We ran PBEsol+DMFT at 600 K with a fixed double counting, paramagnetic on Co7Ni (space group Im-3m) (double counting: fixed, kelvin: 600) and found that its paramagnet's gap by DMFT is 0.0 eV, its mass enhancement by DMFT is 3.6, its electronic heat capacity coefficient γ by DMFT, per formula unit is 359.9 mJ/(mol K²), its paramagnet's largest lasting local moment along one axis by DMFT is 1.2 μB and its largest instantaneous local moment along one axis by DMFT is 1.73 μB. We ran r2SCAN meta-GGA on Ca2NF (space group I41/amd) and found that its volume is 15 Å³/atom. When tetragonal MnFeCl2F4 (space group P-421m, tetragonal) is calculated with r²SCAN+U, the theoretical least direct gap is 1.10 eV. We ran r2SCAN meta-GGA on trigonal Ir3Si2 (space group P-3m1, trigonal) and found that its density is 14.90 g/cm³, its energy above competing phases is -66 meV/atom, its cohesive energy is 6.82 eV/atom and its states at Fermi level is 0.20 per eV per atom. Measurements on Ir3Si2 (hexagonal, P63/mmc) find a density of 15.22 g/cm³. When EuNb2B6 (space group P6/mmm) is calculated with r2SCAN meta-GGA, the shear modulus is 202.6 GPa and the Young's modulus is 466 GPa. When Ca2FeCrO6 (space group P21/c) is calculated with r²SCAN+U, the density is 4.37 g/cm³. When orthorhombic Sc2VSi2 (space group Immm, orthorhombic) is calculated with DFT (PBE), the volume is 18 Å³/atom. We ran r2SCAN meta-GGA on orthorhombic Sr2Rh2Sn (space group Fdd2, orthorhombic) and found that its volume is 25 Å³/atom. We ran r²SCAN+rVV10 on monoclinic LuAlCl6 (space group C2/c, monoclinic) and found that its density is 2.86 g/cm³, its energy above competing phases is 51 meV/atom and its cohesive energy is 4.21 eV/atom. When triclinic Hg9O6Br2 (space group P-1, triclinic) is calculated with HSE06 hybrid DFT, the theoretical least direct gap is 2.33 eV. When tetragonal PrNi2Si2 (space group I4/mmm, tetragonal) is calculated with DFT (PBE), the formation energy is -0.8 eV/atom. We ran r²SCAN+U on tetragonal K3NiF6 (tripotassium hexafluoronickelate) (space group P4/m, tetragonal) (remark: the magnetic order is undecided) and found that its magnetic moment is 0.1 μB/atom. When D022-scandium trialuminide (space group I4/mmm, tetragonal) is calculated with r2SCAN meta-GGA, the volume is 18 Å³/atom. We ran r2SCAN meta-GGA on YOs2 (space group Fd-3m) and found that its theoretical band gap is 0.0 eV. Measurements on YOs2 (P63/mmc) find a band gap of 0 eV (a metal, no gap). We ran r2SCAN meta-GGA on tetragonal Zr5AlSn2 (space group I4/mcm, tetragonal) (remark: the magnetic order is undecided) and found that its largest atomic moment is 0.06 μB, its magnetisation is 0.03 T, its size of the spin polarisation at Fermi level is 26 % and its lead of parallel spins over the best other order is 0.0 meV per magnetic atom. When orthorhombic Li4Se3S (space group Pmn21, orthorhombic) is calculated with r2SCAN meta-GGA, the volume is 22 Å³/atom. When Li3CoFeO5 (space group P21) is calculated with r²SCAN+U, the theoretical least direct gap is 1.93 eV. We ran r2SCAN meta-GGA on rhombohedral Ba2BiAt (space group R-3m, rhombohedral) and found that its theoretical least direct gap is 1.34 eV. We ran r²SCAN+D4 on rhombohedral BiBO3 (bismuth orthoborate) (space group R3m, rhombohedral) and found that its formation energy is -2.0 eV/atom. We ran r2SCAN meta-GGA on hexagonal NdMnPt3B (space group P6/mmm, hexagonal) and found that its density is 13.44 g/cm³ and its states at Fermi level is 0.314 per eV per atom. We ran r²SCAN+D4 on alpha-tungsten(VI) chloride and found that its magnetic moment is 0.0 μB/atom. When tetragonal LiBaTaO4 (space group I-4, tetragonal) is calculated with HSE06 hybrid DFT, the theoretical least direct gap is 6.41 eV. We ran HSE06 hybrid DFT on vacancy-ordered double perovskite rubidium hexabromostannate(IV) and found that its theoretical least direct gap is 2.08 eV. We ran r2SCAN meta-GGA on trigonal KAg2FeV2O8 (space group P-3, trigonal) and found that its magnetic moment is 0.0 μB/atom.